Simulation summary

Crystal & Space group & Method & Remark & Result & observed \\
\hline
triclinic Ac$_4$Cu$_3$IrO$_{12}$ & P$\bar{1}$, #2 & r2SCAN meta-GGA & - & largest atomic moment 0.78 μB; magnetisation 0.09 T; size of the spin polarisation at Fermi level 38 % & - \\
VMn2SiB4 & Pmmm & DFT (PBE) & - & largest atomic moment 0.97 μB; magnetisation 0.34 T; size of the spin polarisation at Fermi level 16 %; lead of parallel spins over the best other order 1 meV per magnetic atom & - \\
monoclinic Tl$_2$MnCrCl$_6$ & P2$_1$/c, #14 & r2SCAN+U & the magnetic order is undecided & largest atomic moment 4.43 μB; magnetisation 0.41 T; lead of parallel spins over the best other order 0.0 meV per magnetic atom & - \\
monoclinic Mg$_2$CoFe$_3$O$_6$ & C2/m, #12 & r2SCAN+U & - & largest atomic moment 3.40 μB; magnetisation 0.00 T; lead of parallel spins over the best other order -40 meV per magnetic atom & - \\
tetragonal Mn$_4$Pt$_4$B & P4/mmm, #123 & r2SCAN meta-GGA & the magnetic order is undecided & largest atomic moment 3.95 μB; magnetisation 0.00 T; size of the spin polarisation at Fermi level 0.0 %; lead of parallel spins over the best other order -23 meV per magnetic atom & - \\
monoclinic Cs$_3$Li$_2$Mn$_2$O$_8$ & Cm, #8 & r2SCAN+U & the magnetic order is undecided & largest atomic moment 1.32 μB; magnetisation 0.12 T; size of the spin polarisation at Fermi level 100 %; lead of parallel spins over the best other order 2 meV per magnetic atom & - \\
tetragonal Co$_5$Pt$_4$H & I$\bar{4}$m2, #119 & r2SCAN meta-GGA & - & largest atomic moment 2.19 μB; magnetisation 1.08 T; size of the spin polarisation at Fermi level 57 %; lead of parallel spins over the best other order 15 meV per magnetic atom & - \\
monoclinic LiFeO$_2$ & C2/c, #15 & r2SCAN+U & - & largest atomic moment 3.97 μB; magnetisation 0.00 T; lead of parallel spins over the best other order -78 meV per magnetic atom & LiFeO2 (tetragonal, I41/amd): ordered moment = 4.5 μB (for Fe, 77 K) \\
UNSe & P4/nmm & r2SCAN meta-GGA & - & largest atomic moment 1.07 μB; magnetisation 0.22 T; size of the spin polarisation at Fermi level 100 %; lead of parallel spins over the best other order 26 meV per magnetic atom & - \\
rhombohedral LaCuO$_3$ & - & r2SCAN meta-GGA & - & largest atomic moment 0.71 μB; magnetisation 0.00 T; lead of parallel spins over the best other order -90 meV per magnetic atom & - \\
K2CrF5 & P4/mmm & r2SCAN+U+rVV10 & - & largest atomic moment 2.37 μB; magnetisation 0.00 T; lead of parallel spins over the best other order -15 meV per magnetic atom & - \\
hexagonal EuZr$_4$S$_5$ & P6$_3$/mmc, #194 & r2SCAN meta-GGA & the magnetic order is undecided & largest atomic moment 6.77 μB; magnetisation 0.43 T; size of the spin polarisation at Fermi level 1 %; lead of parallel spins over the best other order 0.0 meV per magnetic atom & - \\
fcc CrH$_2$ & - & DFT (PBE) & - & largest atomic moment 1.18 μB; magnetisation 0.00 T; size of the spin polarisation at Fermi level 0.0 %; lead of parallel spins over the best other order -68 meV per magnetic atom & - \\
monoclinic Fe$_{11}$O$_{16}$ & P2/m, #10 & r2SCAN+U & - & largest atomic moment 3.97 μB; magnetisation 0.55 T; lead of parallel spins over the best other order -249 meV per magnetic atom & - \\
tetragonal Mn$_4$Fe$_5$Co$_6$Si$_5$ & I$\bar{4}$, #82 & r2SCAN meta-GGA & - & largest atomic moment 2.85 μB; magnetisation 1.19 T; size of the spin polarisation at Fermi level 97 %; lead of parallel spins over the best other order 51 meV per magnetic atom & - \\
tetragonal CrMn$_3$N & P4/mmm, #123 & DFT (PBE) & - & largest atomic moment 3.08 μB; magnetisation 0.14 T; size of the spin polarisation at Fermi level 60 % & - \\
monoclinic MnTaO$_3$F & Pc, #7 & r2SCAN+U & - & largest atomic moment 4.19 μB; magnetisation 0.00 T; lead of parallel spins over the best other order -8 meV per magnetic atom & - \\
cubic CsFe$_4$Sb$_{12}$ & Im$\bar{3}$, #204 & r2SCAN meta-GGA & - & largest atomic moment 1.86 μB; magnetisation 0.00 T; size of the spin polarisation at Fermi level 0.0 %; lead of parallel spins over the best other order -123 meV per magnetic atom & - \\
monoclinic CuNi$_2$O$_3$ & C2/m, #12 & HSE06 hybrid DFT & - & largest atomic moment 1.68 μB; magnetisation 0.00 T & - \\
ScCrF5 & P21/m & r2SCAN+U+rVV10 & the magnetic order is undecided & largest atomic moment 3.05 μB; magnetisation 0.00 T; lead of parallel spins over the best other order 0.0 meV per magnetic atom & - \\
trigonal Li$_4$Ru$_5$Ge$_3$ & P3m1, #156 & r2SCAN meta-GGA & the magnetic order is undecided & largest atomic moment 0.59 μB; magnetisation 0.00 T; size of the spin polarisation at Fermi level 0.0 %; lead of parallel spins over the best other order -1 meV per magnetic atom & - \\
cubic CrSeBr & F$\bar{4}$3m, #216 & DFT (PBE) & - & largest atomic moment 2.88 μB; magnetisation 0.00 T; lead of parallel spins over the best other order -4 meV per magnetic atom & - \\
monoclinic CrF$_2$ & P2$_1$/c, #14 & r2SCAN+U & - & largest atomic moment 3.12 μB; magnetisation 1.05 T; lead of parallel spins over the best other order 2 meV per magnetic atom & CrF2 (distorted rutile, P21/c): ordered moment = 4 μB (for Cr) \\
LiMn2Ge & F-43m & DFT (PBE) & - & largest atomic moment 3.04 μB; magnetisation 0.23 T; size of the spin polarisation at Fermi level 100 % & - \\
triclinic Ca$_2$FeSeCl$_4$ & P$\bar{1}$, #2 & r2SCAN+U+rVV10 & - & largest atomic moment 3.43 μB; magnetisation 0.00 T; lead of parallel spins over the best other order -117.6 meV per magnetic atom & - \\
SrMnSbAs & Imm2 & r2SCAN+rVV10 & - & largest atomic moment 3.99 μB; magnetisation 0.00 T; size of the spin polarisation at Fermi level 0.0 %; lead of parallel spins over the best other order -402 meV per magnetic atom & - \\
hexagonal TiFeSi & P$\bar{6}$2m, #189 & DFT (PBE) & - & largest atomic moment 1.15 μB; magnetisation 0.11 T; size of the spin polarisation at Fermi level 51 %; lead of parallel spins over the best other order -16.3 meV per magnetic atom & - \\
MnOs & Pm-3m & r2SCAN meta-GGA & - & largest atomic moment 3.26 μB; magnetisation 1.31 T; size of the spin polarisation at Fermi level 81 %; lead of parallel spins over the best other order 74 meV per magnetic atom & - \\
orthorhombic LuMnO$_3$ & Pnma, #62 & r2SCAN+U+rVV10 & - & largest atomic moment 3.33 μB; magnetisation 0.86 T; lead of parallel spins over the best other order 4 meV per magnetic atom & ordered moment = 3.37 μB (for Mn, 8 K, neutron powder diffraction) \\
rhombohedral MnFe$_2$TcO$_6$ & R3, #146 & r2SCAN+U & - & largest atomic moment 4.05 μB; magnetisation 0.22 T; lead of parallel spins over the best other order -255 meV per magnetic atom & - \\
tetragonal Ba$_2$Cu$_3$O$_4$Br$_2$ & I4/mmm, #139 & DFT (PBE) & - & largest atomic moment 0.40 μB; magnetisation 0.04 T; size of the spin polarisation at Fermi level 45 %; lead of parallel spins over the best other order -2 meV per magnetic atom & - \\
Cs2FeCrCl6 & C2/m & r2SCAN+U & - & largest atomic moment 3.58 μB; magnetisation 0.00 T; lead of parallel spins over the best other order -2 meV per magnetic atom & - \\